Simulation summary

ordered Ge0.75Si0.25O2 (P2/m, No. 10); LDA; theoretical band gap E_g 2.28 eV
α-MoO3 (Pnma, No. 62); HSE06@PBE; theoretical band gap E_g 3.35 eV [lab value: band gap 3.0 eV (orthorhombic layered)]
orthorhombic ZnSiN2, biaxially strained by +0.5% in the (001) plane; TPSS; theoretical band gap E_g 3.36 eV
ZnS (P3m1, No. 156), +6.75% shear, axes [1-100] and [11-20]; PBE; theoretical band gap E_g 1.85 eV [lab value: unstrained ZnS (β (cubic)): band gap 3.6 eV (direct)]
Sr2NH (R-3m); HSE06@PBE; theoretical band gap E_g 2.90 eV
TiSnN2 (R-3m, No. 166); LDA; theoretical band gap E_g 0.00 eV
Bi2OSCl2 (P-4m2, No. 115), in the Bi2OSBr2 lattice; HSE03; theoretical band gap E_g 1.86 eV
ordered Ge0.25Si0.75O2 (P2/m, No. 10), biaxially strained by -1% in the (001) plane; WC; theoretical band gap E_g 3.67 eV